{"compound": "BaFeO3", "space_group": "I4/mmm", "method": "DFT-r2SCAN", "largest local moment [μ_B]": 3.15, "net magnetization [T]": 0.75, "unsigned degree of spin polarisation at EF [%]": 90, "energy of the lowest non-ferromagnetic order relative to the ferromagnetic state [meV per magnetic atom]": 11, "observed": "BaFeO3 (cubic perovskite, Pm-3m): saturation moment per atom = 0.7 μB (powder, in a saturating field, magnetisation)"}
{"compound": "VMnFe6", "space_group": "P4/mmm", "method": "DFT-r2SCAN", "largest local moment [μ_B]": 3.32, "net magnetization [T]": 1.96, "unsigned degree of spin polarisation at EF [%]": 41}
{"compound": "WMoO4", "space_group": "I41md", "method": "r2SCAN+U", "largest local moment [μ_B]": 1.65, "net magnetization [T]": 0.66, "energy of the lowest non-ferromagnetic order relative to the ferromagnetic state [meV per magnetic atom]": 12}
{"compound": "K6Hf2ZrTe6Cl3", "space_group": "P-31m", "method": "r2SCAN+rVV10", "largest local moment [μ_B]": 0.69, "net magnetization [T]": 0.00, "unsigned degree of spin polarisation at EF [%]": 0.00, "energy of the lowest non-ferromagnetic order relative to the ferromagnetic state [meV per magnetic atom]": -16}
{"compound": "rhombohedral perovskite lanthanum chromite", "method": "r2SCAN+U", "largest local moment [μ_B]": 2.37, "net magnetization [T]": 0.00, "energy of the lowest non-ferromagnetic order relative to the ferromagnetic state [meV per magnetic atom]": -68, "observed": "LaCrO3 (perovskite, Pnma): ordered moment = 2.8 μB (for Cr)"}
{"compound": "Y3Ga3Cr2O12", "space_group": "Ia-3d", "method": "r2SCAN+U", "remark": "the magnetic order is undecided", "largest local moment [μ_B]": 2.47, "net magnetization [T]": 0.00, "energy of the lowest non-ferromagnetic order relative to the ferromagnetic state [meV per magnetic atom]": 0.0}
{"compound": "LiMo3N4", "space_group": "Pc", "method": "DFT-r2SCAN", "largest local moment [μ_B]": 0.74, "net magnetization [T]": 0.00, "energy of the lowest non-ferromagnetic order relative to the ferromagnetic state [meV per magnetic atom]": -77}
{"compound": "VWSi4N8", "space_group": "Pmma", "method": "DFT-r2SCAN", "largest local moment [μ_B]": 0.57, "net magnetization [T]": 0.00, "energy of the lowest non-ferromagnetic order relative to the ferromagnetic state [meV per magnetic atom]": -10}
{"compound": "AgUS3", "space_group": "Pnma", "method": "DFT-r2SCAN", "largest local moment [μ_B]": 1.25, "net magnetization [T]": 0.00, "energy of the lowest non-ferromagnetic order relative to the ferromagnetic state [meV per magnetic atom]": -12}
{"compound": "Zn2Ni11O13", "space_group": "Immm", "method": "r2SCAN+U", "largest local moment [μ_B]": 1.67, "net magnetization [T]": 0.00, "energy of the lowest non-ferromagnetic order relative to the ferromagnetic state [meV per magnetic atom]": -95}
{"compound": "Sc3VO6", "space_group": "R-3", "method": "r2SCAN+U", "remark": "the magnetic order is undecided", "largest local moment [μ_B]": 1.55, "net magnetization [T]": 0.20, "energy of the lowest non-ferromagnetic order relative to the ferromagnetic state [meV per magnetic atom]": 0.0}
{"compound": "Ge3NbN5", "space_group": "P-3m1", "method": "DFT-r2SCAN", "remark": "the magnetic order is undecided", "largest local moment [μ_B]": 0.39, "net magnetization [T]": 0.09, "unsigned degree of spin polarisation at EF [%]": 68, "energy of the lowest non-ferromagnetic order relative to the ferromagnetic state [meV per magnetic atom]": 0.0}